DFT results

RbPbCl3 (R-3c, #167) by HISS => computed band gap 3.64 eV
Ru2FeAl (Fm-3m), +1.6% biaxial strain in the (110) plane by HISS (remark: not the ground state) => computed band gap 0.00 eV
HfTiO4 (Pmmn, #59) by HSE06 => computed band gap 3.72 eV; vs experimental value: HfTiO4 (orthorhombic, Pbcn): optical gap = 3.42 eV (film, as deposited, indirect allowed transition, XPS Hf:Ti 0.48:0.52, optical absorption)
Fe3Ir (P4/mmm, #123) by HSE06 => computed band gap 0.00 eV
Cs4Ca2Cl4IBr3 (Amm2) by RS-DDH => computed band gap 6.87 eV
MnGaSi (Pnma, #62) by HSEsol => computed band gap 1.77 eV
C6H7N3OS (P2_1/c, #14), pressure: 4 GPa by DD-r2SCANH => computed band gap 4.07 eV
TaMo2Si2C5 (P3m1) by LDA => computed band gap 0.00 eV
C4H6O2Se2 (P-1), on the lattice of C4H6O2S2 by HSE06+D3 => computed band gap 2.83 eV
YBO2Se (Cmc21), +2.4% uniaxial strain along [010] by B1WC => computed band gap 3.44 eV; vs experimental value: unstrained YBO2Se (Cmc21): band gap = 3.45 eV (optical)
Ba2Ca4TiO8 (I4/mmm, #139) by HSE06 => computed band gap 4.22 eV
stannite Cu2CdSnS4 (I-42m, #121), -1% uniaxial strain parallel to [110] by GGA-PBEsol => computed band gap 0.00 eV; vs experimental value: unstrained Cu2CdSnS4 (tetragonal, I-42m): band gap = 1.38 eV
CaLaNi4As4 (P4/mmm, #123) by HSE06 => computed band gap 0.00 eV
LaNbS4 (I4_1/a, #88) by PBEsol0 => computed band gap 2.78 eV
VMnFeZn (F-43m, #216) by MS-PBEl (remark: doubtful) => computed band gap 0.00 eV
In3Ga4AlP8 (Pm, #6) by r²SCAN => computed band gap 1.44 eV